DFT results

ThZn2 [P6/mmm, no. 191] (keeping the ThNi2 lattice) was studied in r²SCAN+rVV10, where its density of states within about 0.2 eV of the Fermi energy equals 0.951 states/eV per atom.
face-centered cubic Co was studied in GGA-PBEsol, where its density of states within about 0.2 eV of the Fermi energy equals 1.143 states/eV per atom, its mean carrier speed at the Fermi energy equals 3.786 10⁵ m/s, its spin polarisation in the vicinity of the Fermi level equals -73.19 % and its maximum spin magnetic moment on a single atom equals 1.692 μ_B. When Co (cubic close-packed (fcc), nanocrystalline, Fm-3m) is measured, the ordered moment is 1.8 μB (film, 21.6 nm, for Co, 300 K, SQUID magnetometry).